First-principles data

[rigid-ion Morse (force field)] MgZnAl4O8 in F-43m: volume = 9.4 Å³/atom
[rVV10] hexagonal WSnS2Se2 in P-6m2: volume = 22.2 Å³/atom
[PBE+D3(BJ)] hexagonal MoPI in P63mc: volume = 19.9 Å³/atom
[PBEsol] monoclinic SnCd2Li4GeS8 in Pm: volume = 21.6 Å³/atom
[PBEsol] tetragonal HfTi2CN2 in I4/mmm: volume = 10.4 Å³/atom
[PBE] VTaSe4 in Cmmm: volume = 22.8 Å³/atom
[PBEsol] zinc-blende SnC in F-43m: volume = 15.9 Å³/atom
[PBE] trigonal tin platinum telluride (Sn3PtTe8) in P-3m1: volume = 30.2 Å³/atom
[PET-OMat-S (machine-learned potential)] Cs2TaCl6 in I4/mmm: volume = 33.4 Å³/atom [experiment: Cs2TaCl6 (Fm-3m): volume 30.10 Å³/atom (200 K, diffraction)]
[rev-vdW-DF2] monoclinic SnGeSb4Te8 in C2/m: volume = 31.9 Å³/atom
[vdW-DF] tetragonal hafnium tin oxide (HfSn3O8) in P-42m: volume = 12.4 Å³/atom
[LDA] monoclinic Al8C3Si2Ge in Cm: volume = 15.2 Å³/atom